Computed values

r²SCAN+D3(BJ)+SOC gives copper incorporated on the gold sublattice (Cu(Au)) (site 2 of 4) in tetragonal Pt2PdAu9 (space group P4/mmm) (on 1 of 18 sublattice sites) a DOS near EF (about ±0.4 eV) of 0.418 states/eV per atom. AM05 predicts that Ti substituting for Co in Mn2CoGa (space group F-43m) (25% Ti) (remark: doubtful) has a DOS near EF (about ±0.4 eV) of 1.036 states/eV per atom, a spin polarisation of the electronic states near the Fermi level of -19.75 %, a total magnetization of the cell of 26.11 μB and a largest atomic spin magnetic moment of 3.122 μB. r²SCAN predicts that tin incorporated on the chromium sublattice (Sn(Cr)) in tetragonal Cr2InTe4 (space group I4_1/amd) (on 1 of 8 sublattice sites) has a DOS near EF (about ±0.4 eV) of 0.333 states/eV per atom, a spin polarisation of the electronic states near the Fermi level of 66.38 %, a total magnetization of the cell of 23.35 μB and a largest atomic spin magnetic moment of 3.637 μB. HSE03 gives a substitutional zinc impurity (Zn(Mn)) in cubic manganese (space group Fm-3m) (on 1 of 27 sublattice sites) a DOS near EF (about ±0.4 eV) of 0.723 states/eV per atom. r²SCAN+SOC predicts that Ta5Ti3C8 (space group C222) has a DOS near EF (about ±0.4 eV) of 0.289 states/eV per atom. PBEsol gives orthorhombic Ti2MoCo3Si3 (space group Amm2) a DOS near EF (about ±0.4 eV) of 0.790 states/eV per atom. r²SCAN predicts that molybdenum incorporated on the manganese sublattice (Mo(Mn)) (14-fold site) in tetragonal LaMn12 (space group I4/mmm) (Mo doping level: 8.33%) (remark: doubtful) has a DOS near EF (about ±0.4 eV) of 0.869 states/eV per atom, a spin polarisation of the electronic states near the Fermi level of 2.61 %, a total magnetization of the cell of 9.238 μB and a largest atomic spin magnetic moment of 3.551 μB. PBEsol gives a neutral vacancy on the nickel sublattice (V(Ni)) (next to 2 Cr and 10 Ni) in cubic CrNi7 (space group Fm-3m) (32-atom supercell) a DOS near EF (about ±0.4 eV) of 1.584 states/eV per atom, a spin polarisation of the electronic states near the Fermi level of -4.88 %, a total magnetization of the cell of 18.2 μB and a largest atomic spin magnetic moment of 1.998 μB. PBEsol gives tetragonal Ga3S4 (space group I4_1/amd) a DOS near EF (about ±0.4 eV) of 0.265 states/eV per atom. optB88-vdW predicts that trigonal Ni6PtGe4 (space group P3m1) has a DOS near EF (about ±0.4 eV) of 0.586 states/eV per atom. r²SCAN gives orthorhombic ZrNiIr (space group Imma) a DOS near EF (about ±0.4 eV) of 0.944 states/eV per atom. As measured, Mn5O8 (C2/m) has an ordered moment of 3.8 μB (for Mn, 9 K, neutron powder diffraction). PBEsol predicts that Mn5O8 (space group R-3m) has a DOS near EF (about ±0.4 eV) of 0.437 states/eV per atom, a spin polarisation of the electronic states near the Fermi level of -54.01 % and a largest atomic spin magnetic moment of 3.456 μB. LDA predicts that TaWO4 (space group Pmn21) has a DOS near EF (about ±0.4 eV) of 0.371 states/eV per atom. r²SCAN predicts that nickel incorporated on the platinum sublattice (Ni(Pt)) (10-fold site) in orthorhombic MoPt2Si3 (space group Pmc2_1) (on 1 of 8 sublattice sites) has a DOS near EF (about ±0.4 eV) of 0.221 states/eV per atom. HSE06 gives molybdenum incorporated on the tin sublattice (Mo(Sn)) in trigonal IrSn (space group P-3m1) (on 1 of 18 sublattice sites) a DOS near EF (about ±0.4 eV) of 0.328 states/eV per atom. PBEsol+D3(BJ) gives a neutral vacancy on the magnesium sublattice (V(Mg)) in cubic BaCaMgZn (space group F-43m) (32-atom supercell) a DOS near EF (about ±0.4 eV) of 0.895 states/eV per atom. rMS-RPBEl predicts that Sr substituting for Ca in CaPtAs (space group P-6m2) (25% Sr) has a DOS near EF (about ±0.4 eV) of 0.456 states/eV per atom. r²SCAN predicts that bromine incorporated on the selenium sublattice (Br(Se)) (next to 3 Cr and 1 Mn) in tetragonal AgCr4MnSe8 (space group I-4m2) (on 1 of 16 sublattice sites) has a DOS near EF (about ±0.4 eV) of 0.195 states/eV per atom, a spin polarisation of the electronic states near the Fermi level of 75.87 %, a total magnetization of the cell of 33 μB and a largest atomic spin magnetic moment of 4.376 μB. HSE06 predicts that a neutral strontium antisite on the zirconium site (Sr(Zr)) in cubic Sr2ZrAlO6 (space group Fm-3m) (40-atom supercell) has a DOS near EF (about ±0.4 eV) of 0.439 states/eV per atom. PBEsol predicts that a neutral vacancy on the copper sublattice (V(Cu)) in monoclinic RuCuAl6 (space group P2/m) (32-atom supercell) has a DOS near EF (about ±0.4 eV) of 0.435 states/eV per atom. PBEsol gives silver incorporated on the magnesium sublattice (Ag(Mg)) in cubic MgLaCuZn (space group F-43m) (on 1 of 8 sublattice sites) a DOS near EF (about ±0.4 eV) of 0.546 states/eV per atom. HSE06 predicts that cobalt incorporated on the palladium sublattice (Co(Pd)) (6-fold site) in orthorhombic Pd2Ge3 (space group Pnma) (Co doping level: 12.5%) has a DOS near EF (about ±0.4 eV) of 0.233 states/eV per atom. r²SCAN predicts that hafnium incorporated on the tantalum sublattice (Hf(Ta)) (site 2 of 2) in monoclinic Ta2NbWSi8 (space group P2/m) (on 1 of 8 sublattice sites) (remark: doubtful) has a DOS near EF (about ±0.4 eV) of 0.243 states/eV per atom. PBEsol gives triclinic HfZr5RuS (space group P1) a DOS near EF (about ±0.4 eV) of 0.747 states/eV per atom and an energy relative to the composition-weighted average of Zr6RuS and Hf6RuS in their P-1 forms of -4.945 meV/atom.